Simulation summary

DFT-PBE gives GaLuO₃(11-20) surface (R3c, #161) (10.8 Å slab) an ionisation energy of 6.54 eV. DFT-PBEsol gives the (100) surface of NbMo (Cmmm) (4.8 Å film) an average nearest-neighbour interatomic distance of 2.648 Å, a film thickness t from the outermost nuclear positions of 2.928 Å and a closest atom–atom distance of 2.627 Å. WC predicts that Li4SrN2 (I41/amd) has a m_e* of 0.25 mₑ. PBE+D3(BJ) gives a sheet of HfSeTe (P3m1, #156) (4-layer) an energy of cleavage of 0.48 J m⁻². Experiment gives bulk SiO2 (P42/mnm) an optical gap of 8.75 eV (single crystal, 290 K, optical absorption threshold). rVV10 predicts that rutile-type silica(110) surface (11.9 Å slab) has a computed direct band gap of 3.869 eV. PBE+D3(BJ) predicts that Bi_Ti in SnTiS₄ (P2/m, #10) (1 in every 4 substituted) has an energy of substitution of 3.47 eV. DFT-PBEsol gives V_As⁰ in ThCr2Si2-type Zn₂BaAs₂ (25 atoms per supercell) an average outward relaxation of the first-neighbor shell around the defect of -0.204 Å and a largest displacement of a host atom of 0.205 Å. DFT-HSE06 gives ZrTiCl8 (P2) a computed band gap of 3.69 eV. DFT-PBE predicts that Si₂CGe(11-20) surface (P3m1, #156) (3.5 Å slab) has a specific surface energy of 0.31 J m⁻². DFT-PBEsol gives hexagonal tantalum disilicide(0001) surface (10.9 Å slab) a D(E) averaged from about 0.2 eV below to about 0.2 eV above E_F of 0.708 states/eV per atom. PBE0 predicts that the (001) surface of FeSiO3 (C2/c) (5.0 Å film) has a net spin moment of 0.80 μB/atom. DFT-PBEsol predicts that the (11-20) surface of Cu4Al3 (R-3m) (4.0 Å film) has an average nearest-neighbour interatomic distance of 2.486 Å, a film thickness t from the outermost nuclear positions of 2.974 Å and a closest atom–atom distance of 2.323 Å.